Compound; Symmetry; Case; observed; Theory; Remark; Result
β-gallium(III) oxide; C2/m; (100) surface plane, 6.0 Å thin film; electron affinity 4 eV (single crystal, (100) face, photoemission spectroscopy); HSE06@PBE; -; electron affinity 4.4 eV
rutile germania; P42/mnm; (110) surface plane, 15.6 Å thin film; -; GGA-PBEsol; -; surface energy 1.1 J/m2
AgTh2; -; (101)-cut slab, ≈9 Å thick, Ag → Au substitution at the outermost Ag sites; -; r²SCAN; -; calculated band gap 0.0 eV
Ga4Se3S; P3m1; Si substituting for Ga (site 3 of 4), 25% Si; -; rev-vdW-DF2; doubtful; "net spin moment of the cell 0.171 μB; largest spin moment on one atom 0.030 μB"
pyrargyrite (silver thioantimonite); -; -; band gap 1.91 eV (single crystal, 300 K, optical absorption edge); GGA-PBEsol; -; "calculated widest gap near the Fermi level 0.415 eV; calculated gap between filled and empty levels 0.415 eV"
Al6AsP2Sb3; Pmm2; -; -; GGA-PBEsol; doubtful: the gap is so narrow that the bands may be inverted; mean electron mass 0.27 m_e
TaY2LaO7; Cmcm; -; -; GGA-PBEsol; doubtful: the cell and its end members may not have kept one structure; energy of mixing from La3TaO7 and Y3TaO7 in the Cmcm structure -31.35 meV/atom
SiGe; P-3m1; As substituting for Ge (As_Ge) (site 2 of 3), substitution level 1/24; -; AM05; doubtful: the moment doesn't fit the electron count, so bands are partly filled on this k-mesh; "net spin moment of the cell 0.547 μB; largest spin moment on one atom 0.048 μB"
MoWSe4; P-6m2; neutral Mo-on-W antisite defect (Mo_W), 24-atom supercell, referenced to the pure elements; -; LDA; -; defect formation energy -0.5 eV
Li2K4AsP; Amm2; -; -; PET-OMat-S (machine-learned potential); -; bulk modulus 16 GPa
MgAl; Pmma; -; -; LDA; -; volume 19 Å³/atom
MoTa; Cmmm; (100) surface plane, 6.4 Å thin film; -; r²SCAN; -; work function 3.9 eV